Simulation summary

## CrPt7 (space group I4/mmm, #139), -1.5% uniaxial strain along [001]
DFT-PBEsol results
V/N: 14.6 Å^3/atom

## Ru2Ir9Co (space group P4/mmm, #123), +2.4% biaxial strain in the (001) plane
PET-OMat-S (machine-learned potential) results
V/N: 14.5 Å^3/atom

## InGaS3 (space group P61), -1.5% uniaxial strain along [0001]
WC results
reciprocal of the direction-averaged inverse hole effective mass: 1.775 m_0

## MnPt2Ni3 (space group Pmmm, #47), at 12 GPa
DFT-PBEsol results
first-shell Ni bond distance (max.): 2.700 Å
ΔV/V0: -5.051 %

## MnFe3Pd3Ni (space group Pmm2)
PET-OMat-S (machine-learned potential) results
V/N: 13.4 Å^3/atom

## PbGe3O8 (space group C2/m, #12), on the lattice of SnGe3O8
DFT-r2SCAN results
electron band mass: 0.22 m_0

## 21H-SiC (space group P3m1, #156), +3% biaxial strain in the (0001) plane, other dimensions held
DFT-PBEsol results
remark: without LO-TO splitting
ω_max(Γ): 913 cm^-1
experimental value: unstrained SiC (3-layer polytype, F-43m): highest zone-centre phonon 795 cm⁻¹ (Raman)

## coesite (SiO2) (space group C2/c, #15), +2% biaxial strain in the (100) plane
DFT-r2SCAN results
onset of the high-absorption region (α ≥ 10/μm): 8.272 eV
spectral reflectance at 589 nm: 5.021 %
refractive index at 589 nm: 1.578
extinction coefficient k at 589 nm: 0.000
refractive index at 193 nm: 1.723
extinction coefficient k at 193 nm: 0.000
experimental value: unstrained SiO2 (coesite, C2/c): refractive index 1.595 (at 589 nm, mean index, natural mineral)

## Hg2Be3Se3Te2 (space group Cm), -2% uniaxial strain along [010]
GW (G0W0 from r2SCAN) results
calculated electronic band gap: 1.28 eV

## Ta3W4 (space group R3m, #160)
DFT (LDA) results
DOS within ~0.2 eV of EF: 0.563 states/eV per atom

## MgCu2SiSSe3 (space group P1, #1), P1 order with 67% unlike pairs
SevenNet-l3i5 (machine-learned potential) results
total energy with respect to the Cm configuration with 67% unlike-atom pairs: 9.435 meV/atom

## Mo7Co6 (space group R-3m, #166), +4.5% uniaxial strain along [1-100], other dimensions held
DFT-HSE06 results
DOS within ~0.4 eV of EF: 0.582 states/eV per atom
strain energy: 32.14 meV/atom
uniaxial normal stress (compression negative): 17.41 GPa